Computed values

A random alloy of IrAl2.25Mg0.75 [P63/mmc] was studied in DFT (r2SCAN), where its V/N equals 16.0 Å³/atom.

Within DFT (r2SCAN), Ag2NiRhO4 [P2/m] is found to have a V/N of 12.1 Å³/atom.

CoPd₂Se₂ [Ibam] was studied in DFT (r2SCAN), where its V/N equals 16.0 Å³/atom.

Within DFT (r2SCAN), a random alloy of Nb0.25Y0.75B2 [P6/mmm] is found to have a V/N of 11.2 Å³/atom.

Within r2SCAN+rVV10, indium monoarsenide is found to have a V/N of 28.1 Å³/atom. As measured, InAs (F-43m) has a volume of 27.79 Å³/atom (diffraction).

Within r2SCAN+rVV10, Na₂SeI₆ [R3̄] is found to have a V/N of 36.1 Å³/atom.

Within DFT (r2SCAN), a random alloy of IrAl0.233Y0.767 [Pm-3m] is found to have a V/N of 18.4 Å³/atom.

CH₆CdI₃N₃ [P2₁/c] was studied in r2SCAN+rVV10, where its V/N equals 18.1 Å³/atom.

A random substitutional alloy of Ni₀.₅Rh₁.₅Ge [Pnma] was studied in DFT (r2SCAN), where its V/N equals 13.4 Å³/atom.

Within r2SCAN+rVV10, a random substitutional alloy of Cu₀.₅Ag₀.₅AlTe₂ [I4̄2d] is found to have a V/N of 28.6 Å³/atom.

Within DFT (r2SCAN), YScN₂ [R3̄m] is found to have a V/N of 13.0 Å³/atom.

Within DFT (r2SCAN), GaCrNbO₆ [P4₂nm] is found to have a V/N of 10.4 Å³/atom.

Within r2SCAN+rVV10, a random substitutional alloy of Nb₃Te₂S₂ [P6₃/m] is found to have a V/N of 22.6 Å³/atom.

Within DFT (r2SCAN), a random substitutional alloy of GaN₀.₉₆₄As₀.₀₃₆ [P6₃mc] is found to have a V/N of 11.7 Å³/atom.

Within r2SCAN+rVV10, a random alloy of Pt0.952Mo0.048S2 [P-3m1] is found to have a V/N of 18.8 Å³/atom.

Within r2SCAN+U, a random substitutional alloy of Ni₀.₃₇₅Mg₀.₆₂₅O [Fm3̄m] is found to have a V/N of 9.2 Å³/atom.